Computed values

1. α-quartz SiO$_2$: SevenNet-l3i5 (machine-learned potential) atomic volume 13 Å3/atom; vs lab value: volume 12.58 Å³/atom (298 K, diffraction)
2. Sn$_2$ZrS$_3$Se$_3$ in Cm: rev-vdW-DF2 atomic volume 25 Å3/atom
3. ordered Ta$_{0.5}$Nb$_{0.5}$SiC$_2$ in P$\bar{4}$2m: PET-OMat-S (machine-learned potential) atomic volume 12 Å3/atom
4. Ba3SrS6 in Imm2: PBEsol+D3(BJ) atomic volume 26 Å3/atom
5. GeHfCl$_6$ in R$\bar{3}$m: rev-vdW-DF2 atomic volume 35 Å3/atom
6. PtS2 in P-3m1: PET-OMat-S+D3(BJ) (machine-learned potential) atomic volume 17 Å3/atom; vs lab value: volume 18.26 Å³/atom (diffraction)
7. Tl$_3$AsSe$_4$ in I$\bar{4}$3m: PET-OMat-S (machine-learned potential) atomic volume 32 Å3/atom
8. fcc Pb: r²SCAN atomic volume 31 Å3/atom; vs lab value: volume 30.32 Å³/atom (diffraction)
9. Sr2RuSnO6 in I4/m: SevenNet-0 (machine-learned potential) (remark: not the ground state) atomic volume 13 Å3/atom
10. HfSSe in P3m1: PET-OMAD-S+D3(BJ) (machine-learned potential) atomic volume 21 Å3/atom
11. Sn2SO3 in R-3m: r2SCAN+D3(BJ) atomic volume 16 Å3/atom
12. wulfenite (MoPbO$_4$) in I4$_1$/a: r2SCAN+rVV10 atomic volume 15 Å3/atom; vs lab value: volume 14.88 Å³/atom (diffraction)
13. Ag3CuI4 in P-43m: PBE+D3 atomic volume 33 Å3/atom
14. CoIrGeSi in P2$_1$: PET-OMAD-S (machine-learned potential) atomic volume 13 Å3/atom
15. A15 Nb$_3$Ge: r²SCAN atomic volume 17 Å3/atom; vs lab value: volume 17.25 Å³/atom (diffraction)
16. ordered Ta$_{0.25}$Nb$_{0.75}$C in Pm$\bar{3}$m: DFT-LDA atomic volume 11 Å3/atom
17. half-Heusler BiPtLu in F$\bar{4}$3m: DFT-LDA atomic volume 23 Å3/atom
18. Sc$_2$CSe in R3m: PET-OMAD-S (machine-learned potential) atomic volume 21 Å3/atom
19. Ruddlesden-Popper TiSr$_2$O$_4$: PET-MAD-S 1.6+D3(BJ) (machine-learned potential) atomic volume 13 Å3/atom; vs lab value: volume 13.58 Å³/atom (diffraction)
20. In$_4$Al$_2$SbAs$_4$P in P1: SevenNet-0 (machine-learned potential) atomic volume 28 Å3/atom
21. Ga$_3$As$_2$PO$_{12}$ in C2: MACE-MPA-0 (machine-learned potential) atomic volume 15 Å3/atom
22. AlBN$_2$ in P$\bar{4}$m2: GGA-PBE atomic volume 8 Å3/atom
23. ordered AlP$_{0.5}$Sb$_{0.5}$ in P3m1: PET-MAD-S 1.6 (machine-learned potential) atomic volume 25 Å3/atom
24. ε-Ag3Sn in Pmmn: PET-OMat-S (machine-learned potential) atomic volume 19 Å3/atom; vs lab value: volume 18.49 Å³/atom (diffraction)
25. ordered AlP$_{0.5}$As$_{0.5}$ in Pmn2$_1$: PET-OMat-S (machine-learned potential) atomic volume 22 Å3/atom
26. CrW3 in Fm-3m: PET-OMat-S (machine-learned potential) atomic volume 15 Å3/atom
27. ordered InAl$_{0.5}$Ga$_{0.5}$O$_3$ in R3: DFT-LDA atomic volume 11 Å3/atom
28. FeLaBi$_2$O$_6$ in R3: PET-OMat-S (machine-learned potential) atomic volume 15 Å3/atom
29. Hf2S3Se in Cm: PBEsol+D3(BJ) atomic volume 21 Å3/atom
30. ordered Hg$_{0.8}$Zn$_{0.2}$Se$_{0.2}$Te$_{0.8}$ in R3m: GGA-PBEsol atomic volume 32 Å3/atom
31. CuRh in P$\bar{6}$m2: SevenNet-0 (machine-learned potential) atomic volume 13 Å3/atom
32. ordered ReSi$_{0.5}$Ge$_{0.5}$ in P2$_1$: GGA-PBEsol atomic volume 14 Å3/atom